Computed values

1. NbTaTi2C4 (No. 186), dilute Cu dopant: DFT (r2SCAN) heat of solution of Cu 2.43 eV, heat of solution of Cu at saturation 2.43 eV, change of volume by one atom of Cu -1.7 Å³, excess of the heat at saturation over that from the element 0.00 eV
2. AlOsSb(111) surface (No. 64): r²SCAN+rVV10 work function 4.54 eV
3. TaScPbBaO6(02-21) surface (No. 160): DFT (r2SCAN) surface energy 1.16 J/m2
4. Al3Li(114) surface (No. 139): DFT (r2SCAN) work function 3.93 eV
5. Bi2Cs4O5 (No. 2): hybrid DFT (HSE06) computed band gap 3.42 eV
6. Mn7Y8LuO24 (No. 2): r²SCAN+U volume 11.6 Å³/atom
7. Y6O6C2N4Se (No. 164): DFT (r2SCAN) shear modulus 31 GPa, Young's modulus 87 GPa
8. TiScC2 (No. 166): DFT (r2SCAN) energy of formation -0.63 eV/atom
9. Ga4Hf2Mg2Sc5B16 (No. 166): DFT (PBEsol) mean surface energy of the equilibrium shape 1.45 J/m², share of the equilibrium shape on its main form of face 63 %, flatness of the equilibrium shape 3.29, elongation of the equilibrium shape 1, formation energy of a 5 nm particle -0.542 eV per atom
10. YAgCs2Cl6 (No. 225): r²SCAN+rVV10 hole self-trapping energy 0.61 eV, depth of the self-trapped hole's level 1.41 eV
11. AuTa3 (No. 129): DFT (r2SCAN) energy of formation -0.10 eV/atom
12. BiKTe2 (No. 166): DFT (r2SCAN) volume 37.2 Å³/atom
13. Al7Ag5Ba(110) surface (No. 44): DFT (r2SCAN) surface energy 0.87 J/m2
14. La2NiZn2 (Cmcm), (010) surface, no spin: DFT (PBEsol) work function 2.55 eV
15. Sn2TiO4 (No. 135): hybrid DFT (HSE06) computed least direct gap 1.99 eV; vs experimental value: band gap 1.5 eV (powder, surface photovoltage spectroscopy)
16. Ru2TaMg (No. 225): DFT (r2SCAN) density 11.24 g/cm³, energy above competing phases 11 meV/atom, cohesive energy 5.95 eV/atom, states at Fermi level 0.70 per eV per atom
17. Ir3CoLu4 (No. 229): DFT (r2SCAN) volume 18.4 Å³/atom
18. PaAgCsSbSe2 (No. 63): hybrid DFT (HSE06) computed band gap 0.81 eV
19. Nb2MgO4 (No. 60), point defect V_Nb (q = 0), Nb-rich: DFT (PBEsol) defect formation energy 3.13 eV
20. orthorhombic ruthenium diboride(110) surface: DFT (r2SCAN) surface energy 2.19 J/m2
21. SnZn2S4 (No. 82): DFT (r2SCAN) volume 22.4 Å³/atom
22. Pd16B3 (No. 15): DFT (r2SCAN) adsorption energy of H by r2SCAN -0.63 eV, adsorption energy of O by r2SCAN 0.28 eV
23. BAs (P42/mnm): DFT (r2SCAN) shear modulus 107 GPa, Young's modulus 252 GPa; vs experimental value: BAs (cubic, F-43m): Young's modulus 388 GPa (single crystal); BAs (zinc blende, F-43m): shear modulus 128 GPa (single crystal, from measured elastic constants)
24. AuPt7Sb16 (No. 2): r²SCAN+rVV10 mean energy of a set of vacancies 2.10 eV
25. Cr6Sb8O25 (No. 2): r²SCAN+U computed least direct gap 1.68 eV
26. InAlSb2 (Pmc21), (010) surface: r²SCAN+rVV10 surface energy 0.55 J/m2
27. IrTi2GaLi2O8 (No. 19): r²SCAN+U shear modulus 56 GPa, Young's modulus 149 GPa
28. MnP-type tungsten phosphide (No. 62): hybrid DFT (HSE06) computed band gap 0.00 eV; vs experimental value: band gap 0 eV (B31, a metal, no gap)
29. Y3SiN4H(101) surface (No. 140): DFT (r2SCAN) surface energy 1.45 J/m2
30. Ta4Zr3Ba8O24 (No. 166): DFT (r2SCAN) volume 14.9 Å³/atom
31. Fe3NiAl4 (P4/mmm): DFT (r2SCAN) volume 12.2 Å³/atom
32. GaZnSbTe (No. 160): r²SCAN+rVV10 density 5.63 g/cm³, cohesive energy 2.85 eV/atom